Computed values

With DFT-PBEsol, we obtain for Co5Pd (space group P-3m1, No. 164) a calculated VBM–CBM gap of 0.00 eV. Calculations on wurtzite InSb (space group P63mc) (-2.4% uniaxial strain along [0001]) with DFT-r2SCAN yield an E_strained − E_unstrained of 5.213 meV per atom and a σ_uniaxial (tensile > 0) of -1.978 GPa. With DFT-r2SCAN, we obtain for PtInSi (space group P4/nmm, No. 129) (under uniaxial strain of +1.5% in the [110] direction) a mean atomic volume of 18.7 Å^3/atom. With DFT-r2SCAN, we obtain for W3Au (space group Pm-3n, No. 223) (under uniaxial strain of +0.8% in the [111] direction) a length of lattice vector a of 5.044 angstrom, a crystal density of 19.37 g/cm^3, a mean NN distance of 2.596 angstrom, a minimum first-shell distance around Au of 2.819 angstrom, a longest Au bond length in the first coordination shell of 2.820 angstrom and a mean strain normal to the load axis of -0.350 %. With DFT (LDA), we obtain for KAuCl4 (space group P21/c, No. 14) an enthalpy of formation of -1.10 eV atom⁻¹. In the lab, KAuCl4 (P21/c) shows a formation enthalpy of -609 kJ/mol (isoperibol solution calorimetry). Calculations on Nb3Mn2Ag (space group P4/mmm, No. 123) with DFT-r2SCAN yield a lowest ω_opt(Γ) (< 0 if imaginary) of 75.80 cm^-1. Calculations on MgCdRh8Zn4Sn2 (space group I4/mmm) with HISS yield a mean atomic volume of 14.4 Å^3/atom. Calculations on Lu2C (space group P-3m1, No. 164) with DFT (LDA) yield an enthalpy of formation of -0.34 eV atom⁻¹. Calculations on Lu2SnO (space group P4/nmm, No. 129) with SevenNet-0 (machine-learned potential) yield a mean atomic volume of 20.7 Å^3/atom. Calculations on NaCuMnSe2 (space group Cm, No. 8) with DFT-PBEsol yield a mean atomic volume of 19.9 Å^3/atom. Calculations on Y2MnB2C2 (space group Ibam) with DFT-PBE yield an enthalpy of formation of -0.10 eV atom⁻¹. Calculations on IrCo2Ni8 (space group C2/m, No. 12) with DFT-PBEsol yield an average DOS within approximately ±0.4 eV of the Fermi level of 1.369 states/eV per atom, a spin polarization P close to the Fermi level of -44.13 % and a maximum local spin moment of 1.739 μ_B. With vdW-DF3-opt1, we obtain for Cu2C2N2SeS (space group P3m1, No. 156) a mean atomic volume of 17.9 Å^3/atom. With r2SCAN+D3(BJ), we obtain for PNO2F6 (space group C2/m, No. 12) (+2% biaxial strain in (001), no Poisson relaxation) an E_strained − E_unstrained of -0.467 meV per atom and a mean in-plane stress (negative in compression) of 0.871 GPa. With DFT-r2SCAN, we obtain for LaNi2SiN (space group Cmcm, No. 63) an average DOS within approximately ±0.2 eV of the Fermi level of 0.515 states/eV per atom. With DFT-PBEsol, we obtain for MgLa2CoC (space group P4/mmm, No. 123) (external pressure of 6 GPa) a mean atomic volume of 19.7 Å^3/atom.